AuSnAs (C2), (100) surface, 13.3 Å film / hybrid DFT (HSE06) / theoretical band gap: 0.00 eV
CoCuK$_2$H$_6$, slab cut parallel to the (11$\bar{2}$0) plane, about 11 Å thick (on the ordered crystal's own axes), with F for the outermost H / hybrid DFT (HSE06) / theoretical band gap: 2.33 eV
Al$_3$PtSr (Fmm2, #42) / r²SCAN+SOC / theoretical band gap: 0.00 eV
(10$\bar{1}$0)-oriented Zn$_3$Au$_4$Y surface (R$\bar{3}$m, #166), 3.8 Å film / N12 / theoretical band gap: 0.00 eV
(0 1 0)-oriented MgBaSi surface (Pnma, #62), 11.9 Å film / HISS+SOC / theoretical band gap: 0.45 eV
CoIrZrHf (F$\bar{4}$3m, #216) / hybrid DFT (HSE06) (remark: not the ground state) / theoretical band gap: 0.00 eV
IrGeP (Pmn2$_1$, #31) / optB86b-vdW (remark: doubtful: the gap is so narrow that the bands may be crossed or inverted) / theoretical band gap: 0.03 eV
ordered Mg$_{0.25}$Zn$_{0.75}$O (Pmmm, #47) / HSE03 / theoretical band gap: 2.85 eV; vs experimental value: Mg0.25Zn0.75O (alloy, wurtzite, P63mc): band gap = 3.8 eV (film, 300 K, optical absorption)
YNaSSe (R3m, #160) / HISS / theoretical band gap: 3.29 eV
(0 1 0)-oriented InRbP surface (C2/m, #12), 4.2 Å film / hybrid DFT (HSE06) / theoretical band gap: 0.86 eV
(1 1 0)-oriented Bi$_2$SnHg surface (Fm$\bar{3}$m, #225), 10.8 Å film / hybrid DFT (HSE06) / theoretical band gap: 0.00 eV
Cd2MnNbO6 (C2) / hybrid DFT (HSE06) (remark: not the ground state) / theoretical band gap: 2.89 eV
Ti2Nb4Mo8AlAg (C2/m, monoclinic) / MS-B86bl / theoretical band gap: 0.00 eV
(10$\bar{1}$0)-oriented Zn$_2$Sc$_2$O$_5$ surface (P$\bar{3}$m1, #164), 8.3 Å film / HISS / theoretical band gap: 4.30 eV
Ag2In (I41/amd), (001) surface, 12.6 Å film / hybrid DFT (HSE06) / theoretical band gap: 0.00 eV
ZrICl (C2/m), sheet, 1 layer / DFT (LDA) / theoretical band gap: 0.67 eV